Calculated properties

Formula; Space group; Case; expt.; Functional; Remark; Result
Mo2CoPdSi2; R-3m; -; -; DFT-PBE; -; density of states within about 0.2 eV of the Fermi level 0.662 states/eV per atom
AlGaAs2; P3m1; -; -; DFT-PBEsol; -; hole mass (harmonic mean over directions) 0.164 m_e
orthorhombic Ga3InAs2Sb2; #35; -; -; DFT-PBE; without LO-TO splitting; highest zone-center phonon frequency 218 cm⁻¹
trigonal Al2WMoN4; #156; -; -; DFT-PBEsol; -; "lattice constant a 2.977 Å; lattice constant c 23.00 Å; density 7.333 g/cm³; mean distance to the nearest neighbour 1.898 Å; shortest distance from Al to its first shell of neighbours 1.839 Å; longest distance from Al to its first shell of neighbours 1.888 Å"
Sn3Ge5; Pm; +1.5% shear strain between [100] and [010]; -; GFN1-xTB (tight binding); -; "energy relative to the unstrained cell 0.380 meV/atom; shear stress 0.342 GPa"
Cr2CN; R-3m; spins ferromagnetic; -; DFT (r2SCAN); -; net magnetic moment 1.13 μB per atom
Ga7AlP3As5; Pm; +1% biaxial strain in the (001) plane; -; DFT-PBEsol; -; "hole mass (harmonic mean over directions) 0.141 m_e; energy relative to the unstrained cell 2.131 meV/atom; mean in-plane stress, positive in tension 1.661 GPa"
tetragonal RuAlLa2O6; #123; P = 1.5 GPa; -; PET-MAD-S 1.6 (machine-learned potential); -; volume 11.5 Å³ per atom
monoclinic Al3Cu; #12; -; -; DFT (LDA); -; "transverse speed of sound in a polycrystal 3.123 km/s; elastic Debye temperature 429.7 K"
monoclinic Ga2Al7P3As6; #8; -; -; DFT-PBEsol; doubtful; mean electron effective mass 0.32 electron masses
trigonal V2ScYO6; #164; ferromagnetic order; -; DFT-PBE; -; calculated band gap 0.00 eV
CaCl2-type PtO2; -; biaxially strained by +2.4% in the (001) plane, cell otherwise fixed; PtO2 (P-3m1): band gap 1.8 eV (nanostructure, quoted from Jin et al.); HSE06@PBE; -; calculated band gap 1.41 eV
rhombohedral Nb2Na2O3Te3; #160; -; -; MACE-MPA-0 (machine-learned potential); without LO-TO splitting; highest zone-center phonon frequency 390 cm⁻¹
monoclinic Al3GaSc2N6; #8; -; -; LAK; doubtful: it includes the strain energy of another functional's geometry; energy relative to the C2/m order with 57% unlike pairs -30.18 meV/atom
hexagonal CrPCl; #187; P = 4 GPa; -; r²SCAN+rVV10; -; calculated band gap 0.00 eV
trigonal ordered Ge0.375Si0.625; #156; ε_biax = -2% in the (0001) plane; -; PBE+rVV10L; doubtful: the gap is so narrow that the bands may be crossed or inverted; calculated smallest direct gap 0.638 eV
InGa3O6; Cm; at 1.5 GPa; In0.5Ga1.5O3 (alloy, monoclinic beta-Ga2O3 type (dominant), C2/m): band gap 4.55 eV (film); HSE06@PBE; -; calculated smallest direct gap 3.509 eV
SnHfTe4; -; ultrathin sheet; -; HSE03; doubtful: this k-mesh is coarse for a metal; work function 5.47 eV
cubic antiperovskite Ca3SiO; -; -; -; SevenNet-l3i5 (machine-learned potential); -; formation energy -1.48 eV per atom
trigonal CeIn2As2; #164; -; -; DFT-PBEsol; doubtful: it includes the strain energy of another functional's geometry; formation energy -0.34 eV per atom
ordered ZrS0.5Se1.5; -; ultrathin sheet; -; GFN1-xTB (tight binding); -; calculated smallest direct gap 0.751 eV
3C-SiC; #216; -; volume 10.35 Å³/atom (diffraction); DFT-PBEsol; -; volume 10.3 Å³ per atom
rhombohedral GaLiCs2Cl6; #166; -; -; DFT-PBEsol; -; hole mass (harmonic mean over directions) 1.594 m_e
NbMoSe4; P-6m2; -0.75% biaxial strain in the (0001) plane; -; DFT-PBEsol; -; density of states within about 0.2 eV of the Fermi level 0.464 states/eV per atom